Compound; Symmetry; Case; Theory; Remark; Result; observed
FePt (iron platinum); #38; -; OFR2; -; "average DOS within approximately ±0.2 eV of the Fermi level 0.694 states/eV per atom; spin polarisation in the vicinity of the Fermi level -54.33 %; largest on-site spin moment 3.003 μ_B"; FePt (P4/mmm): ordered moment = 2.8 μB (for Fe)
Al3WHf2; #166; uniaxial [0001] strain of -1.5%; GGA-PBEsol; -; "average DOS within approximately ±0.2 eV of the Fermi level 0.651 states/eV per atom; elastic strain energy 2.781 meV atom⁻¹; uniaxial stress (tension positive) -3.577 GPa"; -
CdLa3; #221; -; HSE; doubtful; "average DOS within approximately ±0.2 eV of the Fermi level 0.948 states/eV per atom; average v_F 4.214 10⁵ m/s"; -
Cd2PbSeTe2; #156; -; DFT-LDA; -; average DOS within approximately ±0.2 eV of the Fermi level 0.148 states/eV per atom; -